We ran HSE06 on BiIn2N (P4/nmm, tetragonal) and found that its density of states within about 0.2 eV of the Fermi energy is 0.363 states/eV per atom. When Ag3Co2Cu4In (Amm2, orthorhombic) is calculated with PBEsol, the density of states within about 0.2 eV of the Fermi energy is 0.737 states/eV per atom, the near-EF spin polarization is -54.59 % and the max. atomic spin moment ms is 1.516 μ_B. When Co2Ni3 (Cmmm, orthorhombic) is calculated with BEEF-vdW, the density of states within about 0.2 eV of the Fermi energy is 1.260 states/eV per atom, the near-EF spin polarization is -75.81 % and the max. atomic spin moment ms is 1.770 μ_B. We ran r2SCAN on Mn3O4Sr (P4/mmm, tetragonal) (lattice fixed to that of SrCu3O4) and found that its density of states within about 0.2 eV of the Fermi energy is 0.309 states/eV per atom and its max. atomic spin moment ms is 3.687 μ_B. When Ag5Al4 (Immm, orthorhombic) ((010) in-plane biaxial strain of -1.2%) is calculated with LDA, the density of states within about 0.2 eV of the Fermi energy is 0.348 states/eV per atom. We ran TASK on AgAl5Mn4 (P4/mmm, tetragonal) and found that its density of states within about 0.2 eV of the Fermi energy is 0.457 states/eV per atom, its near-EF spin polarization is -36.83 % and its max. atomic spin moment ms is 3.282 μ_B. We ran mBEEF on AuCo5 (Cmmm, orthorhombic) and found that its density of states within about 0.2 eV of the Fermi energy is 0.804 states/eV per atom, its near-EF spin polarization is -68.19 % and its max. atomic spin moment ms is 1.885 μ_B. When NiRu9 (P-6m2, hexagonal) is calculated with TPSS, the density of states within about 0.2 eV of the Fermi energy is 0.912 states/eV per atom. We ran r2SCAN on elpasolite Cl6Cs2NaSm (under 6 GPa pressure) and found that its density of states within about 0.2 eV of the Fermi energy is 0.810 states/eV per atom, its near-EF spin polarization is 100 % and its max. atomic spin moment ms is 4.958 μ_B. When Mn6BSi2 (P-62m) (spins ferromagnetic) is calculated with r2SCAN, the density of states within about 0.2 eV of the Fermi energy is 0.454 states/eV per atom, the near-EF spin polarization is -9.73 % and the max. atomic spin moment ms is 3.122 μ_B. When InSb2Zn2 (Fmm2, orthorhombic) is calculated with PBEsol, the density of states within about 0.2 eV of the Fermi energy is 0.355 states/eV per atom and the relative energy E_rel (reference: P-3m1 structure) is 41.59 meV/atom. We ran PBEsol on NiAs-type TeTi and found that its density of states within about 0.2 eV of the Fermi energy is 0.639 states/eV per atom and its mean magnitude of the group velocity on the Fermi surface is 2.131 10⁵ m/s. We ran PBEsol on Sc4BiS3 (Pmmm) and found that its density of states within about 0.2 eV of the Fermi energy is 0.485 states/eV per atom. When Al4Cu5Pt (P3m1, trigonal) ((0001) plane strained biaxially by -3.6%, remaining dimensions unchanged) is calculated with r2SCAN+D3(BJ)-ATM+SOC, the density of states within about 0.2 eV of the Fermi energy is 0.284 states/eV per atom. We ran r2SCAN on Mo2Ga2C (P63/mmc) (-0.8% uniaxial strain along [0001]) and found that its density of states within about 0.2 eV of the Fermi energy is 0.395 states/eV per atom, its strain-induced change in total energy is 0.772 meV/atom and its stress along the uniaxial loading direction (positive for tension) is -2.471 GPa. We ran HSE06 on Al2CCd (P63/mmc, hexagonal) and found that its density of states within about 0.2 eV of the Fermi energy is 0.252 states/eV per atom. We ran HSE06 on TaPd5Si (P4/mmm) and found that its density of states within about 0.2 eV of the Fermi energy is 0.530 states/eV per atom. When Co2PbV (I4/mmm, tetragonal) (lattice fixed to that of VCo2Ge) is calculated with LDA, the density of states within about 0.2 eV of the Fermi energy is 1.492 states/eV per atom, the mean magnitude of the group velocity on the Fermi surface is 1.532 10⁵ m/s, the near-EF spin polarization is -13.87 % and the max. atomic spin moment ms is 0.443 μ_B. Experiment gives Ba2NiO6Os (Fm-3m) an ordered moment of 2.13 μB (for Ni, 5 K, neutron powder diffraction in 45 kOe). When double perovskite Ba2NiO6Os is calculated with r2SCAN, the density of states within about 0.2 eV of the Fermi energy is 0.484 states/eV per atom, the near-EF spin polarization is 100 % and the max. atomic spin moment ms is 1.750 μ_B. When Nb3Si2 (P4/mbm, tetragonal) ((110) in-plane biaxial strain of -3%) is calculated with SCAN, the density of states within about 0.2 eV of the Fermi energy is 0.641 states/eV per atom, the strain-induced change in total energy is 36.34 meV/atom and the mean in-plane stress (negative in compression) is -12.34 GPa. We ran v2-sregTM on D019 SnTi3 (P63/mmc, hexagonal) (uniaxially strained by +1.5% along [0001], zero transverse strain) (remark: doubtful: the average over energy may be far from the value at the Fermi level itself, and can even change the other way) and found that its density of states within about 0.2 eV of the Fermi energy is 1.113 states/eV per atom. When Co (cubic close-packed (fcc), nanocrystalline, Fm-3m) is measured, the ordered moment is 1.8 μB (film, 21.6 nm, for Co, 300 K, SQUID magnetometry). We ran LDA (VWN) on Co (Fm-3m, cubic) and found that its density of states within about 0.2 eV of the Fermi energy is 1.168 states/eV per atom, its mean magnitude of the group velocity on the Fermi surface is 3.682 10⁵ m/s, its near-EF spin polarization is -71.12 % and its max. atomic spin moment ms is 1.632 μ_B. We ran r2SCAN on CoMoNbTi (Imm2, orthorhombic) and found that its density of states within about 0.2 eV of the Fermi energy is 1.060 states/eV per atom, its mean magnitude of the group velocity on the Fermi surface is 3.064 10⁵ m/s, its isotropic shear modulus μ (Hill approximation) is 63.47 GPa, its Young's modulus E in the Hill approximation is 171.9 GPa, its Poisson's ratio (Hill) is 0.354 and its vL (polycrystal) is 5.862 km s⁻¹. When W3C2 (Cmcm) is calculated with rev-vdW-DF2, the density of states within about 0.2 eV of the Fermi energy is 0.327 states/eV per atom. Experimentally, CoPd3 (alloy, Fm-3m) has an ordered moment of 2 μB (for Co, neutron diffuse scattering). When CoPd3 (Cmmm, orthorhombic) is calculated with LDA, the density of states within about 0.2 eV of the Fermi energy is 1.373 states/eV per atom, the mean magnitude of the group velocity on the Fermi surface is 2.639 10⁵ m/s, the near-EF spin polarization is -61.85 %, the max. atomic spin moment ms is 2.015 μ_B and the orbital magnetic moment of the most magnetic element is 0.131 μ_B. When Br6Cu2Mo (R-3, rhombohedral) is calculated with rev-vdW-DF2, the density of states within about 0.2 eV of the Fermi energy is 0.497 states/eV per atom, the near-EF spin polarization is 99.53 % and the max. atomic spin moment ms is 1.773 μ_B. We ran LAK on WGe2 (I4/mmm) (+3.6% biaxial strain in the (001) plane, other dimensions held) and found that its density of states within about 0.2 eV of the Fermi energy is 0.157 states/eV per atom, its mean magnitude of the group velocity on the Fermi surface is 4.200 10⁵ m/s, its strain-induced change in total energy is 51.30 meV/atom and its mean in-plane stress (negative in compression) is 13.57 GPa. When tetragonal rutile O2V is calculated with PBEsol, the density of states within about 0.2 eV of the Fermi energy is 0.507 states/eV per atom, the near-EF spin polarization is 82.58 % and the max. atomic spin moment ms is 1.016 μ_B. We ran r2SCAN on Pt2Mo-type Ni2V (Immm, orthorhombic) (shear strain of +3% between the [010] and [100] directions) and found that its density of states within about 0.2 eV of the Fermi energy is 0.819 states/eV per atom, its mean magnitude of the group velocity on the Fermi surface is 3.624 10⁵ m/s, its strain-induced change in total energy is 4.499 meV/atom and its shearing stress (τ) is 4.316 GPa. When La3Si2 (P4/mbm, tetragonal) (lattice fixed to that of Pu3Si2) is calculated with PBEsol+SOC, the density of states within about 0.2 eV of the Fermi energy is 1.051 states/eV per atom. We ran vdW-DF-cx on Mo4NbRu (Cmmm, orthorhombic) and found that its density of states within about 0.2 eV of the Fermi energy is 0.913 states/eV per atom. We ran PBEsol on InNbRuSc (P4mm, tetragonal) (+0.8% [100] uniaxial strain) and found that its density of states within about 0.2 eV of the Fermi energy is 0.790 states/eV per atom, its mean magnitude of the group velocity on the Fermi surface is 2.430 10⁵ m/s, its strain-induced change in total energy is 0.707 meV/atom and its stress along the uniaxial loading direction (positive for tension) is 1.597 GPa.